DFT results

| Compound | Symmetry | System | Functional | Remark | Result | expt. |
|---|---|---|---|---|---|---|
| Sn2GeSe3 | P3m1 | neutral Se vacancy (site 3 of 3), 24-atom cell, from the pure elements | PET-OMat-S (machine-learned potential) | - | E_form 1.78 eV | - |
| tetragonal AlRu2Si | P4/mmm | - | r²SCAN | - | a-axis lattice constant 2.934 angstrom; lattice parameter c 5.909 angstrom | - |
| dilithium tungstate-IV | - | (100) slab, 9.8 Å film | TASK | - | CBM depth below vacuum 1.27 eV | - |
| tetragonal As4CdGa2Si | I-42m | - | r²SCAN | - | volume 23.4 A^3/atom | - |
| tetragonal NpSbTe | P4/nmm | neutral vacancy on the Te sublattice (V(Te)), 24-atom cell | HSE | - | total spin moment per cell 32.53 Bohr magnetons; largest single-site spin moment (m_max) 3.825 Bohr magnetons | - |
| orthorhombic CuInS2 (copper indium disulfide) | Pna21 | (010) slab, 11.6 Å film | r²SCAN+D3(BJ) | - | CBM depth below vacuum 4.31 eV | CuInS2 (chalcopyrite, I-42d): electron affinity = 4.04 eV |
| Ga2O3 | Pbcn | (100) surface, 14.7 Å film | HSE | - | CBM depth below vacuum 3.45 eV | Ga2O3 (C2/m): electron affinity = 4 eV (single crystal, (100) face, photoemission spectroscopy) |
| tetragonal CuGaPt2 | I4/mmm | - | r²SCAN+SOC | - | electronic density of states near the Fermi level (within about 0.4 eV) 0.258 states/eV per atom | - |
| Ni7Cu2 | P-62m | - | GGA-PBEsol | - | polycrystalline shear wave velocity 2.647 km s⁻¹; ΘD (elastic) 403.2 K | - |
| orthorhombic H2INa3 | Immm | - | HSE | - | E_f -0.62 eV atom⁻¹ | - |
| tetragonal AgHf2Pd3 | P4mm | - | r²SCAN+SOC | - | electronic density of states near the Fermi level (within about 0.4 eV) 0.371 states/eV per atom | - |
| rhombohedral CTaTi | R3m | Hf at the Ta position (Hf(Ta)) (site 1 of 2), 1 in 8 | r²SCAN | - | electronic density of states near the Fermi level (within about 0.4 eV) 0.588 states/eV per atom | - |
| orthorhombic Mo2S8TaZr | Pmm2 | Bi at the Mo position (Bi(Mo)) (site 1 of 2), 1 in 4 | rev-vdW-DF2 | - | electronic density of states near the Fermi level (within about 0.4 eV) 0.498 states/eV per atom | - |
| tetragonal AuS2Tl | P4/mbm | - | MACE-MPA-0 (machine-learned potential) | - | c44 1.30 GPa; νH 0.381; polycrystalline longitudinal sound velocity 1.976 km s⁻¹; polycrystalline shear wave velocity 0.867 km s⁻¹; ΘD (elastic) 96.90 K | - |
| Ir4Ni | R-3m | (10-11) surface, 4.6 Å film | r²SCAN | - | surface energy 2.92 J m-2 | - |
| tetragonal CoSiTi | P4/nmm | neutral Si on the Co site (Si(Co)), 24-atom cell, from the pure elements | DFT-LDA | doubtful: it includes the strain energy of another functional's geometry | E_form 0.45 eV | - |